Crystal; Space group; System; expt.; Theory; Remark; Result
ordered NbAl0.5Ga0.5; F222, no. 22; -; -; DFT (PBEsol); -; volume 16.4 Å³ per atom
PbGe3O8; C2/m, no. 12; -; -; mBJ; -; theoretical minimum vertical band gap 1.903 eV
ordered Hf0.25Ti0.75O2; Immm, no. 71; +0.8% strain applied along the [100] axis; -; GFN1-xTB (tight binding); -; "harmonic average of the effective mass of holes over crystal directions 0.789 m0; strain energy 0.485 meV atom⁻¹; σ_uniaxial (tensile > 0) 2.016 GPa"
CoPTe; P213, no. 198; -; -; DFT (r2SCAN); -; θD from elastic constants 488.2 K
RbCrI3; C2/m, no. 12; FM state; -; WC; -; magnetic moment 0.80 μB per atom
PbI2 (lead iodide); Pnma, no. 62; -; PbI2 (R-3m): volume 41.84 Å³/atom (diffraction); WC; -; volume 36.7 Å³ per atom
Pt2NbGe2; I4/mmm, no. 139; -; -; vdW-DF2; -; formation energy 0.13 eV atom⁻¹
B2 RuGa; Pm-3m; -0.75% biaxial strain in the (001) plane; unstrained RuGa (Pm-3m): volume 13.64 Å³/atom (diffraction); optB88-vdW; -; volume 14.0 Å³ per atom
Pd2In3; P-3m1, no. 164; -; -; revTPSS; -; density of states N(E) averaged over approximately EF ± 0.2 eV 0.293 states/eV per atom
Bi2Se3; R-3m; -; formation enthalpy -33.5 kcal/mol (298 K, high-temperature calorimetry); PET-OMAD-S (machine-learned potential); -; formation energy -0.01 eV atom⁻¹
As2S2Se; R-3m, no. 166; (0001) biaxial strain, ε = -0.75%; -; rev-vdW-DF2; doubtful; harmonic average of the effective mass of holes over crystal directions 0.358 m0
SnSeO; P31, no. 144; -; -; DFT (r2SCAN); -; "single-crystal elastic constant C13 16.48 GPa; single-crystal elastic constant C33 49.30 GPa; single-crystal elastic constant C44 15.62 GPa; Poisson's ratio (Hill) 0.293; polycrystalline longitudinal elastic wave velocity vl 2.818 km/s; transverse elastic wave velocity in the polycrystal 1.525 km/s"
Ru4CoPtAl6; P4/mmm, no. 123; under biaxial strain of +1% in the (001) plane, other dimensions fixed; -; SCAN; -; density of states N(E) averaged over approximately EF ± 0.4 eV 0.571 states/eV per atom
U3Si; I4/mcm; -; density 15.58 g/cm³ (ε, body-centred tetragonal, theoretical density), a = 6.029, c = 8.687 Å (D0c type); DFT (r2SCAN); -; "mass density 16.28 g/cm3; mean NN distance 2.860 Å; unit-cell edge length a 5.955 Å; lattice constant c 8.539 Å; closest interatomic contact involving uranium 2.821 Å"
AlB2-type niobium diboride; -; -; Young's modulus 630 GPa; PET-OMat-S (machine-learned potential); -; "shear modulus (VRH average) 203.0 GPa; Young's modulus (Voigt–Reuss–Hill average) 484.3 GPa; single-crystal elastic constant C11 563.9 GPa; single-crystal elastic constant C12 87.63 GPa; single-crystal elastic constant C13 165.8 GPa; single-crystal elastic constant C33 407.5 GPa"
C5FeO5; C2/c, no. 15; pressure: 8 GPa; -; HSE06+D3; doubtful; harmonic average of the effective mass of holes over crystal directions 4.953 m0
LiMgFeO3; Imm2, no. 44; -; -; DFT (PBEsol); doubtful: it relaxed to a cell whose proportions differ from the given one's by over 8%; CBM effective mass 2.69 m0
InCl; Fm-3m; -; InCl (P213): volume 29.56 Å³/atom (diffraction); r²SCAN+SOC; -; volume 32.5 Å³ per atom
C9H5N; P-1; at 2 GPa; -; rVV10; doubtful; CBM effective mass 2.73 m0
BaSrZr2O6; P4mm; on the lattice of BaSrTi2O6; -; DFT (PBEsol); -; CBM effective mass 0.46 m0
NbSe2Cl2; -; 2D sheet, +2% in-plane uniaxial strain perpendicular to the shortest lattice vector; -; GLLB-SC; -; CBM effective mass 1.52 m0
AgLi2IrH6; P-3m1; -; -; RPA@r²SCAN; -; formation energy -0.23 eV atom⁻¹
TiWRuCo3; R3m, no. 160; -; -; DFT (PBEsol); -; volume 12.4 Å³ per atom
Ag5FCl4; I4/mmm, no. 139; (001) biaxial strain, ε = -1.2%; -; GFN1-xTB (tight binding); -; "strain energy 1.975 meV atom⁻¹; average in-plane stress (σxx + σyy)/2 (tensile > 0) -1.240 GPa"